DFT results

kotoite (trimagnesium diborate) by r2SCAN → mean atomic volume 9 Å^3/atom [experiment: volume 9.29 Å³/atom (diffraction)]
Ti6AuIn (space group Pm-3) by PBEsol → bulk elastic modulus 134 GPa
cubic barium difluoride (space group Fm$\bar{3}$m, cubic) by r2SCAN+rVV10 → net spin moment 0.0 μB/atom
tetragonal AlTh$_{2}$Si$_{2}$ (space group P4/mbm, tetragonal) by r2SCAN → elastic shear modulus 57 GPa, Young's modulus (Y) 143 GPa